Simulation summary

PBEsol gives a neutral aluminum vacancy defect (next to 3 As and 1 Sb) in GaAl3As2SbP (Pm, No. 6) (supercell size: 32 atoms) a mean outward relaxation of the nearest neighbours around the defect of -0.329 Å and a maximum atomic displacement in the host lattice of 0.857 Å.
r2SCAN predicts that a neutral bromine self-interstitial in vacancy-ordered double perovskite Rb2SnBr6 (supercell size: 36 atoms) (remark: doubtful: the cell's symmetry or starting geometry may have kept it from a lower structure) has a total magnetic moment per cell of 1 Bohr magnetons and a highest spin moment of any atom of 0.325 Bohr magnetons.
r2SCAN predicts that a Sn3SeTe2(010) slab (C2/m, No. 12) (6.6 Å slab) has a mean nearest-neighbor separation of 2.977 Å, a vertical distance between the film's topmost and bottommost nuclei of 4.348 Å and a shortest interatomic distance of 2.797 Å.
PET-OMat-S (machine-learned potential) gives Ru substituting for Co in B20 CoGe (P213) (1 in 16) a ΔE_sub of 0.0 eV.
PBE0@PBE gives LaYO2H2 (P4/nmm) a theoretical VBM–CBM gap of 4.3 eV.
In the lab, the (111) surface of Rh (Fm-3m) shows a work function of 5.6 eV ((111) face). PW91 predicts that a Rh(111) slab (Fm-3m, No. 225) (4.4 Å slab) has a vacuum work function of 5.2 eV.
PBE gives the (11-20) surface of MgZnSe2 (P3m1) (8.3 Å film) a mean nearest-neighbor separation of 2.465 Å, a vertical distance between the film's topmost and bottommost nuclei of 6.725 Å and a shortest interatomic distance of 2.397 Å.
In the lab, bulk GeSe (Pnma) shows a smallest direct gap of 1.15 eV (single crystal, room-temperature absorption). PBEsol gives a rhombohedral GeSe(11-20) slab (15.7 Å slab) a theoretical min. direct gap of 0.562 eV.
r²SCAN+rVV10 predicts that orthorhombic perovskite KNbO3 has a theoretical widest band gap in the vicinity of the Fermi level of 2.452 eV and a theoretical highest occupied to lowest unoccupied eigenvalue gap of 2.452 eV.
PBE predicts that a TiNiGe2(100) slab (Pmn2_1, No. 31) (5.8 Å slab) has a vacuum work function of 4.4 eV.
r2SCAN gives a neutral tin self-interstitial in Sn3S5Se (P3m1, No. 156) (36-atom host supercell, chemical potentials taken from the elemental phases) (remark: doubtful: it includes the strain energy of another functional's geometry) an E_form of 1.5 eV.
PET-MAD-S 1.6+D3(BJ) (machine-learned potential) predicts that a 2D sheet of BaSnF4 (P4/nmm, No. 129) (1L) has an E_f of -3.4 eV atom⁻¹.
r²SCAN+rVV10 gives a film, in (111) orientation, of ScPt3 (thickness ≈ 9 Å, La substituted for the outermost Sc) a vacuum work function of 3.1 eV.
LDA gives Sn2Si5C5 (Cm) a density of states N(E) averaged over approximately EF ± 0.4 eV of 0.192 states/eV per atom.
r2SCAN predicts that Zr2InC MAX phase has a density of states N(E) averaged over approximately EF ± 0.4 eV of 0.280 states/eV per atom.
PBEsol predicts that the (010) surface of CaV2O6 (C2/m) (3.7 Å film) has a theoretical min. direct gap of 2.491 eV.
LDA predicts that a 2D sheet of WSSe (R3m, No. 160) (3 layers thick) has a hole conductivity effective mass (directional harmonic mean) of 0.827 m0.
PET-OMAD-S (machine-learned potential) gives a neutral antimony vacancy defect in ordered In0.25Ga0.75Sb (P-43m, No. 215) (32-atom host supercell, chemical potentials taken from the elemental phases) an E_form of 2.3 eV.
PBEsol gives a RbTlTe(010) slab (Pnma, No. 62) (7.7 Å slab) an E_vac − E_VBM of 3.9 eV.
optB88-vdW gives an InAlAsSb(11-20) slab (R3m, No. 160) (4.3 Å slab) an E_vac − E_VBM of 5.3 eV.
rev-vdW-DF2 gives a neutral Te vacancy (site 2 of 4) in WMo3Se4Te4 (Pm) (24-atom cell) a mean outward relaxation of the nearest neighbours around the defect of -0.081 Å and a maximum atomic displacement in the host lattice of 0.098 Å.
PBE gives a Mn3Ge(0001) slab (P6_3/mmc, No. 194) (6.3 Å slab) a net magnetization of 1.4 μ_B/atom.
r²SCAN+D3(BJ) gives Sb substituting for Te in Hf2SSe2Te (P3m1) (1 in 4) an a-axis lattice constant of 3.742 Å, a c-axis lattice parameter of 12.69 Å, a ⟨dNN⟩ (dopant site, 3-fold coordination) of 2.928 Å and a volume change per atom of -0.652 %.
WC predicts that a film, in (001) orientation, of Co2CuAl (≈8-Å-thick layer with the outermost Al substituted by In, indices in the ordered crystal's lattice basis) has a vacuum work function of 4.4 eV.
HSE06 predicts that a Ge2SiC3(010) slab (Cm, No. 8) (6.4 Å slab) has an EA of 4.3 eV.
LDA predicts that arsenic substituting for selenium (next to 3 Hf) in HfTaSe4 (P-3m1, No. 164) (1-in-16 replacement) has a density of states N(E) averaged over approximately EF ± 0.4 eV of 0.389 states/eV per atom.
TPSS predicts that Ni3Cd2Sn2 (C2/m, No. 12) has a density of states N(E) averaged over approximately EF ± 0.4 eV of 0.597 states/eV per atom.
r2SCAN predicts that tellurium substituting for chlorine in MgCl2 (P4_2/mnm, No. 136) ((001)-oriented, in-plane biaxial strain of -1%, 1 of 16 sites doped) has a total magnetic moment per cell of 1 Bohr magnetons and a highest spin moment of any atom of 0.488 Bohr magnetons.
PBE gives ordered SrTe0.75Se0.25 (Pm-3m, No. 221) an arithmetic mean of the Voigt and Reuss shear moduli of 23.58 GPa, a VRH Young's modulus of 58.09 GPa, an isotropic Poisson ratio (VRH) of 0.232, a longitudinal acoustic velocity (polycrystalline average) of 3.814 km/s, a vt (polycrystal) of 2.253 km/s and a θD from elastic constants of 224.4 K.
LDA predicts that Cd3Hg5Zn2Te10 (P1, No. 1) (remark: doubtful: it includes the strain energy of another functional's geometry) has an E_mix (ref. Cd4ZnTe5 and Hg4ZnTe5, both Cm) of 2.849 meV/atom.
PBE+D3(BJ) gives a sheet of Sn2TeS2Se (Cm) (1 layer) (remark: doubtful) a vacuum work function of 5.3 eV.
PBE+D3(BJ) gives a sheet of MoReS4 (C2/m) (2 layers) a cleavage energy Ecl of 0.6 J m⁻².